How well do first-principles methods describe Sm2Be2GeO7 (P-421m)?

### Volume
| source | value | notes |
|---|---|---|
| experiment | 11.47 Å³/atom | diffraction |
| r2SCAN+rVV10 | 11.28 Å³/atom | calculated |
| r²SCAN | 11.38 Å³/atom | calculated |